First-principles data

Within hybrid DFT (HSE06), the (100) surface of Zr3FeCu (C2/m) (11.8 Å film) is found to have a computed band gap of 0.00 eV.

Within hybrid DFT (HSE06), the (10-10) surface plane of MnAl<sub>6</sub>Si<sub>2</sub> (P-62m) (film 11.8 angstroms in thickness) is found to have a computed band gap of 0.00 eV.

CaPdBi (F-43m) was studied in hybrid DFT (HSE06), where its computed band gap equals 0.00 eV.

The (100) surface plane of ScAgSe<sub>2</sub> (P2<sub>1</sub>2<sub>1</sub>2<sub>1</sub>) (film 7.9 angstroms in thickness) was studied in hybrid DFT (HSE06), where its computed band gap equals 2.54 eV.

Within HISS, the (010) surface plane of MgBeSe<sub>2</sub> (Cm) (film 5.8 angstroms in thickness) is found to have a computed band gap of 3.71 eV.

Within AM05, Ba<sub>4</sub>Cu<sub>4</sub>P<sub>2</sub>SbAs (Imm2) is found to have a computed band gap of 0.00 eV.

Within SCAN0, MgCdHg<sub>4</sub>S<sub>6</sub> (Cm) is found to have a computed band gap of 2.05 eV.

Within GW (G0W0@HSE06), wolframite InTaO<sub>4</sub> (P2/c) is found to have a computed band gap of 5.80 eV.

The (010) surface plane of MgCdZn<sub>2</sub>Se<sub>4</sub> (Cm) (film 6.2 angstroms in thickness) was studied in HISS, where its computed band gap equals 3.27 eV.

The (100) surface plane of YTaAl (P4/nmm) (film 6.1 angstroms in thickness) was studied in hybrid DFT (HSE06), where its computed band gap equals 0.00 eV.

The (001) surface plane of CaSn<sub>2</sub>Bi<sub>2</sub> (Cmcm) (film 9.2 angstroms in thickness) was studied in SG4, where its computed band gap equals 0.00 eV.

AlGaNb<sub>2</sub>O<sub>8</sub> (P-1) was studied in DFT (r2SCAN), where its computed band gap equals 3.62 eV.

In experiments on CrCl3 (R-3), the optical gap is 1.76 eV (single crystal, low-temperature absorbance). rhombohedral CrCl<sub>3</sub> was studied in hybrid DFT (HSE06), where its computed band gap equals 3.83 eV.

A 2D form of TlCuS (P4/nmm) (2 layers thick) was studied in MVS, where its computed band gap equals 0.76 eV.

Within HISS, the (110) surface plane of BaZn<sub>2</sub> (Imma) (film 8.4 angstroms in thickness) is found to have a computed band gap of 0.00 eV.

Within hybrid DFT (HSE06), a slab model of the (111) surface of EuPd<sub>3</sub> (~7 Å thick, outermost Eu replaced by La) is found to have a computed band gap of 0.00 eV.

The (110) surface plane of CrAl (Imma) (film 6.1 angstroms in thickness) was studied in TASK (remark: doubtful), where its computed band gap equals 0.00 eV.

ULa<sub>2</sub>O<sub>6</sub> (P-3m1) was studied in DFT (r2SCAN), where its computed band gap equals 2.03 eV.

Within hybrid DFT (HSE06), the (10-10) surface plane of WPt<sub>5</sub> (R32) (film 4.2 angstroms in thickness) is found to have a computed band gap of 0.00 eV.

Within r2SCAN+rVV10, Rh<sub>2</sub>PtAl<sub>4</sub> (C2/m) is found to have a computed band gap of 0.00 eV.

A slab model of the (100) surface of TaW<sub>4</sub>Mo<sub>4</sub> (ca. 10 Å thick, in the ordered crystal's own setting, outermost Mo sites occupied by Ti) was studied in hybrid DFT (HSE06), where its computed band gap equals 0.00 eV.

Within hybrid DFT (HSE06), the (110) surface of Ta5Mo4 (I4/mmm) (20.4 Å film) is found to have a computed band gap of 0.00 eV.

The (11-20) surface plane of SrCa<sub>3</sub>Cu<sub>4</sub> (P3m1) (film 6.2 angstroms in thickness) was studied in HISS, where its computed band gap equals 0.00 eV.

A slab model of the (001) surface of CaIn<sub>2</sub>Ir<sub>4</sub>Sn<sub>4</sub> (with a thickness of about 14 Å, orientation given in the ordered crystal's own axes) was studied in hybrid DFT (HSE06), where its computed band gap equals 0.00 eV.

The (010) surface plane of LaBiO<sub>2</sub>Se (P2<sub>1</sub>/m) (film 8.1 angstroms in thickness) was studied in HSEsol+SOC, where its computed band gap equals 2.71 eV.

The (11-20) surface plane of YTlSSe (P6<sub>3</sub>mc) (film 6.0 angstroms in thickness) was studied in HISS, where its computed band gap equals 2.74 eV.

Within DFT (r2SCAN), Mg<sub>2</sub>CdZnSe<sub>4</sub> (Cm) is found to have a computed band gap of 2.17 eV.

Within hybrid DFT (HSE06), a slab model of the (100) surface of Rh<sub>3</sub>Sn<sub>4</sub> (~12 Å thick, outermost Rh replaced by Co) is found to have a computed band gap of 0.00 eV.

Within DFT (PBEsol), the (001) surface of Sc8Hf2Zr (P-1) (13.7 Å film) is found to have a computed band gap of 0.00 eV.

BaReF<sub>6</sub> (R-3m) was studied in HISS, where its computed band gap equals 5.21 eV.

A slab model of the (010) surface of HfIn<sub>2</sub> (~14 Å thick, outermost In replaced by Sn) was studied in HISS, where its computed band gap equals 0.00 eV.

Within HISS+SOC, a 2D form of CdHgAsBr (Pmma) (layer count 1) is found to have a computed band gap of 2.60 eV.